DFT (r2SCAN) gives NbRuSi2 (#62) a V/N of 14.3 Å³ per atom.
DFT (r2SCAN) predicts that Pt4Cu2ZnAl (#123) has a bulk modulus of 210 GPa.
DFT (r2SCAN) predicts that YbBe2N2 (#140) has a magnetic moment per atom of 0.00 Bohr magnetons per atom.
DFT (r2SCAN) gives UMn2Si2 (#139) a density of 8.07 g/cm³, an energy above the convex hull of competing phases of -77 meV atom⁻¹, an atomisation energy per atom of 4.73 eV atom⁻¹ and a density of states at the Fermi level of 0.38 per eV per atom.
hybrid DFT (HSE06) predicts that HgF2 (#136) has a V/N of 17.6 Å³ per atom. In experiments on HgF2 (Fm-3m), the volume is 14.17 Å³/atom (diffraction).
hybrid DFT (HSE06) gives CuZn2AlP8 (#14) a theoretical band gap of 1.11 eV.
DFT (r2SCAN) predicts that ReB3 (#166) has a bulk modulus of 288 GPa.
DFT (r2SCAN) predicts that U2CuAu3 (#69) has a magnetic moment per atom of 0.00 Bohr magnetons per atom.